| Formula | Symmetry | System | Method | Remark | Result | measured |
|---|---|---|---|---|---|---|
| Al2TeSe | P63mc | - | PET-OMAD-S+D3(BJ) (machine-learned potential) | - | formation energy -0.37 eV atom⁻¹ | - |
| WTa3S8 | Imm2 | - | PBE+D3(BJ) | - | mean atomic volume 18.5 Å³ per atom | - |
| cubic ZrN | - | - | GGA-PBEsol | - | N(E) within ~0.2 eV of E_F 0.329 states/eV per atom; Fermi-surface average of v_F 10.28 10⁵ m/s; arithmetic mean of the Voigt and Reuss shear moduli 164.2 GPa; E_Hill 409.8 GPa; elastic constant C11 589.2 GPa; elastic constant C12 111.5 GPa | shear modulus = 153 GPa (rock salt, average shear modulus), Young's modulus = 510 GPa (fcc), C11 = 471 GPa (295 K, neutron scattering), C12 = 88 GPa (295 K, neutron scattering) |
| ordered ZnS0.6Se0.4 | R3m | - | AM05 | doubtful: it includes the strain energy of another functional's geometry | formation energy -0.70 eV atom⁻¹ | - |
| VMnS2Se2 | P-6m2 | - | r2SCAN+rVV10 | not the ground state | N(E) within ~0.2 eV of E_F 0.324 states/eV per atom; DOS spin polarization near E_F -49.26 %; largest local magnetic moment (spin contribution) 2.623 μ_B | - |
| TiW3Se4Te4 | Pmm2 | - | PBE+D3(BJ) | - | formation energy -0.41 eV atom⁻¹ | - |
| Mg2GeSiN4 | Pc | +4.5% shear strain between [100] and [010] | HSEsol | - | theoretical bandgap 4.84 eV | - |
| Mn2TeO6 | P42/mnm | uniaxially strained by -1% along [110] | GGA-PBEsol | - | magnetic moment per atom 0.67 μB per atom | - |